DFT results

| Formula | Symmetry | Functional | Remark | Result | lab value |
|---|---|---|---|---|---|
| spinel MnCr2S4 | Fd-3m | HSE06 | - | calculated E_gap 1.9 eV | - |
| BrCsI2Pb | Pnma, #62 | HSE06 | - | unit-cell parameter a 9.062 Å; unit cell dimension b 11.754 Å; cell parameter along the c axis 8.725 Å | - |
| LaB6 (lanthanum hexaboride) | Pm-3m, #221 | HSE06+D3 | - | elastic stiffness constant C33 523 GPa; elastic stiffness constant C44 98.9 GPa; elastic stiffness constant C66 98.9 GPa | C44 = 90.1 GPa (single crystal, 300 K, sound velocity) |
| tetragonal bismuth oxychloride | - | vdW-DF-cx | - | cell volume per atom 18 Å³/atom | volume = 18.49 Å³/atom (293 K, diffraction) |
| CrF3 (chromium(III) fluoride) | R-3c, #167 | r²SCAN | - | cell volume per atom 12 Å³/atom | - |
| hexagonal yttrium disilicide | - | MS2 | - | heat of formation -0.4 eV atom⁻¹ | - |
| Heusler Pd2SnTi | - | rev-vdW-DF2 | - | net spin moment 0.0 μ_B/atom | - |
| CdCl2-type cobalt chloride | R-3m, #166 | AM05 | it relaxed far from the starting structure | cell volume per atom 32 Å³/atom | volume = 21.09 Å³/atom (diffraction) |